{"formula": "BBa3O3P", "sg": "P6_3/mmc, No. 194", "xc": "r²SCAN+U ΔSCF, scaled to measurement", "estimated E_abs (Eu²⁺, lowest 4f→5d) [eV]": 2.31}
{"formula": "CaMg2F6", "sg": "P-31m", "xc": "r²SCAN+U, scaled to measurement", "Mn²⁺ emission energy (r2SCAN+U) [eV]": 2.39}
{"formula": "Ge: germanium with 1 F and 1 Ge added, in charge state +1, structure 429757", "xc": "Our DFT code (PBEsol)", "ΔE vs. initial structure [eV]": 0.12}
{"formula": "AuCu4U", "sg": "F-43m, No. 216", "xc": "DFT (r2SCAN)", "atomic volume [Å^3/atom]": 15}
{"formula": "Co2HgS2", "sg": "I4/mmm, No. 139", "xc": "DFT-PBE", "atomic volume [Å^3/atom]": 23}
{"formula": "CsCaAs", "sg": "Pnma", "xc": "r²SCAN+rVV10", "atomic volume [Å^3/atom]": 33}
{"formula": "fourfold-coordinated vacancy next to Sc and Al in polar HfO2 at Δμ(O) = −2 eV", "xc": "Our DFT code (r²SCAN, Freysoldt)", "thermal ionisation energy of the first trapped electron [eV]": 1.33, "relaxation energy (1st e⁻) [eV]": 1.10, "effective correlation energy U_eff [eV]": 0.409, "E_bind [eV]": 1.71}
{"formula": "Ca3Mg4Si4", "sg": "Immm, No. 71", "xc": "DFT (r2SCAN)", "magnetization M [μB/atom]": 0.0}
{"formula": "LiNbOCl4", "sg": "C2", "xc": "r²SCAN+rVV10", "atomic volume [Å^3/atom]": 21}
{"formula": "HO–Si(O)(O)–Si–SH dimer reconstruction", "xc": "Quantum ESPRESSO (PBE, equivalent core)", "ΔBE(O 1s) [eV]": 0.67, "left-atom Si 2p BE shift [eV]": 2.92, "2p core-level shift (CLS) of the right-hand silicon atom [eV]": 0.69}
{"formula": "lithium aluminum disulfide (LiAlS2)", "sg": "P1, No. 1", "xc": "a fit to the RPA's screening (on r²SCAN's bands)", "reciprocal screening length [Å⁻¹]": 1.22}
{"formula": "O6Rb2SnTe", "sg": "R3, No. 146", "xc": "hybrid DFT (HSE06)", "calculated energy band gap [eV]": 4.2}
{"formula": "(110) Rh8Th3Y5 surface", "sg": "Pm-3m, No. 221", "xc": "r²SCAN+rVV10", "surface energy per unit area [J m-2]": 1.3}
{"formula": "HfW2O8", "sg": "P-3m1", "case": "(0001) surface, against: GaAs", "xc": "r²SCAN+rVV10", "depth of the valence band maximum below the vacuum level in semilocal DFT [eV]": 9.42, "electron affinity Eea calculated with a semilocal XC functional [eV]": 5.27}
{"formula": "AsRhTi", "sg": "Pnma, No. 62", "xc": "r²SCAN+rVV10", "formation energy from the elements [eV/atom]": -1.0}
{"formula": "Na3BaLaO4", "sg": "C2/m", "xc": "DFT (r2SCAN)", "formation energy from the elements [eV/atom]": -2.3}
{"formula": "(100) rock-salt lanthanum monoselenide surface", "xc": "DFT-PBE", "work function [eV]": 2.5}
{"formula": "CdMgTe2", "sg": "R3m, No. 160", "xc": "DFT (r2SCAN)", "magnetization M [μB/atom]": 0.0}
{"formula": "(310) CO4Sc5 surface", "sg": "I4/m, No. 87", "xc": "DFT (r2SCAN)", "surface energy per unit area [J m-2]": 1.3}
{"formula": "Ge2OS", "sg": "P2_1, No. 4", "xc": "r²SCAN+D4", "calculated density [g/cm^3]": 4.08, "formation energy with respect to competing phases [meV per atom]": 181}
{"formula": "wolframite-type scandium orthoniobate", "sg": "P2/c, No. 13", "xc": "hybrid DFT (HSE06)", "calculated energy band gap [eV]": 5.1, "measured": "band gap 4.8 eV (monoclinic wolframite-type, powder, UV-vis diffuse reflectance)"}
{"formula": "GaIr2Zr", "sg": "Fm-3m, No. 225", "xc": "DFT (r2SCAN)", "magnetization M [μB/atom]": 0.2}
{"formula": "AlMoO8Re", "sg": "P3m1, No. 156", "xc": "DFT (r2SCAN)", "magnetization M [μB/atom]": 0.0}
{"formula": "Ca3Cu2P2S", "sg": "R-3m, No. 166", "xc": "r²SCAN+rVV10", "magnetization M [μB/atom]": 0.0}